formula	symmetry	method	volume [Å³ per atom]	experimental value
CuGa2Si2As5	P1	DFT-HSE06	22	-
half-Heusler zirconium nickel stannide	F-43m	DFT-r2SCAN	19	volume = 18.91 Å³/atom (diffraction)
SO3 (sulfuric anhydride)	P21/c	r²SCAN+D4	13	volume = 13.78 Å³/atom (diffraction)
K3BAs2	C2/c	r²SCAN+rVV10	30	-
TiGe	Cmcm	DFT-r2SCAN	16	-
CaMn2P2	P-3m1	HSE06+D3	19	-
Na3LiGa4Te8	P-4	r²SCAN+rVV10	32	-
LaSiI	P-3m1	r²SCAN+rVV10	30	-
Rb2TeS2	Imm2	r²SCAN+rVV10	31	-
TiGeTe4	Cmc21	r²SCAN+D4	29	-
Tl3(HSeO3)(SeO4)·2H2O	P1	r²SCAN+rVV10	14	-
SrGa2Sb2O7	R32	DFT-r2SCAN	17	-